Computed values

Compound & Symmetry & Functional & Computed band gap [eV] & measured \\
\hline
Hg3BeS4 & I-42m & GW (G0W0@r2SCAN) & 1.46 & - \\
MgZr(SO4)3 & R3c & HSE06 & 5.96 & - \\
CrSb2O2Se3 & I4/mmm & HSE06 & 0.00 & - \\
CeCr2VO6 & R3 & HSE06 & 2.29 & - \\
AcV3O9 & C222_1 & r²SCAN & 3.10 & - \\
TlAc2OsO8 & P-1 & HSE06 & 1.42 & - \\
Sr4Se3 & R-3m & HSE06 & 0.00 & - \\
Cd2UTcO8 & Cmmm & HSE06 & 1.83 & - \\
monoclinic AgO & - & HSE06 & 0.87 & band gap 1.1 eV (upper end of a quoted experimental range) \\
BiInS2 & P2_1/m & HSE06 & 0.23 & - \\
Ba5O4(OH)2 & P-3m1 & HSE06 & 3.66 & - \\
ordered Rb0.4Li0.6I & C2/m & HSE06 & 4.97 & - \\
RbK2Cu3P2 & R-3m & HSE06 & 2.08 & - \\
KGdSeS & R3m & HSE06 & 2.91 & - \\
Sr2TaMoO6 & P2_1/c & r2SCAN+U & 2.16 & - \\
NiMnO(BO3) & Pc & r2SCAN+U & 0.70 & - \\